* Na<sub>2</sub>TaNbO<sub>6</sub> (P4/m, No. 83): RPBE theoretical energy gap 1.97 eV
* ordered Hf<sub>0.5</sub>Zr<sub>0.5</sub>O<sub>2</sub> (I-4m2, No. 119): GGA-PBEsol elastic stiffness c33 222.8 GPa, elastic stiffness c44 21.37 GPa, Poisson's ratio from the Hill-averaged bulk and shear moduli 0.395, speed of sound (longitudinal, polycrystalline) 6.085 km/s, speed of sound (shear waves, polycrystal) 2.536 km/s, Debye temperature from elastic constants 353.8 K
* calcite CaCO<sub>3</sub> (R-3c, No. 167): LAK V/N 12.3 Å³ per atom; vs measured: volume 12.14 Å³/atom (diffraction)
* Tl<sub>2</sub>Al<sub>2</sub>SSe<sub>3</sub> (P3m1, No. 156), -2.4% axial strain in the [1-100] direction: PBE+D3(BJ) E<sub>strain</sub> 3.246 meV per atom, axial stress under uniaxial loading (tensile positive) -1.608 GPa
* TiSiO<sub>4</sub> (Cmmm, No. 65): GGA-PBE (remark: doubtful) lowest zone-center optical phonon frequency (negative if imaginary) 25.37 cm-1, direction-averaged optical dielectric constant 5.749
* alpha-LiAlO2 (R-3m): GGA-PBE compression modulus 142 GPa
* TaNb2AsO10 (Pm), -2% uniaxial strain along [010]: GGA-PBEsol V/N 13.1 Å³ per atom
* MgBi (P-6m2), -2% biaxial strain in the (0001) plane: GGA-PBE theoretical energy gap 0.00 eV
* tetragonal YOCl, biaxial ε<sub>∥</sub> = +3%, (001) plane: GGA-PBEsol V/N 16.7 Å³ per atom; vs measured: unstrained YOCl (P4/nmm): volume 16.75 Å³/atom (diffraction)
* CdZn<sub>2</sub>S<sub>3</sub> (P3m1, No. 156), -3.6% strain along [1-100], no Poisson relaxation: r2SCAN meta-GGA nearest-neighbor distance averaged over all atoms 2.337 angstrom, shortest center-to-vertex distance in the S coordination polyhedron 2.299 angstrom, distance from S to its farthest first-shell neighbor 2.503 angstrom
* ordered Sn<sub>0.5</sub>Ge<sub>0.5</sub>O<sub>2</sub> (Cmmm, No. 65): GGA-PBE ΔH<sub>f</sub> -1.58 eV per atom
* In<sub>7</sub>P<sub>4</sub>As<sub>3</sub> (Cm, No. 8): GFN1-xTB (tight binding) V/N 27.2 Å³ per atom
* LaScO3 (P21/m): MACE-MPA-0 (machine-learned potential) compression modulus 96 GPa
* VSnS2Se2, sheet: PET-OMat-S (machine-learned potential) ΔH<sub>f</sub> -0.49 eV per atom
* ordered HgS<sub>0.5</sub>Se<sub>0.5</sub> (P3m1, No. 156): revTPSS (remark: doubtful: it includes the strain energy of another functional's geometry) ΔH<sub>f</sub> -0.11 eV per atom
* Pd<sub>12</sub>Sn<sub>3</sub>Sb (Pmm2, No. 25), in the unit cell of Cu<sub>12</sub>Sn<sub>3</sub>Sb: LAK electronic density of states near the Fermi level (within about 0.4 eV) 0.329 states/eV per atom
* wurtzite GaAs (P6<sub>3</sub>mc, No. 186): LAK ΔE relative to the ZB phase 13.71 meV per atom
* CoNiCuAl3 (Amm2): r2SCAN meta-GGA distance from Ni to its farthest first-shell neighbor 2.504 angstrom
* Sr<sub>3</sub>Al<sub>2</sub>Sn<sub>2</sub> (Immm, No. 71): MACE-MPA-0 (machine-learned potential) V/N 31.6 Å³ per atom; vs measured: volume 31.21 Å³/atom (diffraction)
* MgMn<sub>2</sub>O<sub>4</sub> (Fddd, No. 70): GGA-PBE density ρ 4.206 g cm⁻³, nearest-neighbor distance averaged over all atoms 1.932 angstrom, a-axis lattice constant 8.057 angstrom, b lattice parameter 8.155 angstrom, lattice parameter c 9.526 angstrom, average nearest-neighbor distance at the 4-coordinate Mg site 1.991 angstrom
* V<sub>2</sub>MoO<sub>8</sub>, 2D form, uniaxial strain ε<sub>xx</sub> = +1%, x ∥ shortest lattice vector: GGA-PBE average electron effective mass 0.92 m₀
* InBN2 (P3m1): PW91 average electron effective mass 0.18 m₀
* Pb2ZrTiO6 (Pmm2), +1% biaxial strain in the (001) plane, other dimensions held: GGA-PBE theoretical energy gap 2.35 eV
* Hf3Nb3C2N4 (C2/m): r2SCAN meta-GGA shortest center-to-vertex distance in the Nb coordination polyhedron 2.204 angstrom, distance from Nb to its farthest first-shell neighbor 2.301 angstrom